Calculated properties

Within PBE+U, MnO (space group I-4m2) is found to have an atomic volume of 13.9 A^3/atom. Measurements on MnO (Fm-3m) find a volume of 10.97 Å³/atom (diffraction).
Within DFT-r2SCAN, Cu$_5$Sn$_2$S$_7$ (space group C2, #5) is found to have a computed E$_{gap}$ of 0.00 eV. In the lab, Cu5Sn2S7 (C2) shows an optical gap of 1.45 eV (film, direct, p-type, 5.3e20 cm-3 holes, Tauc plot).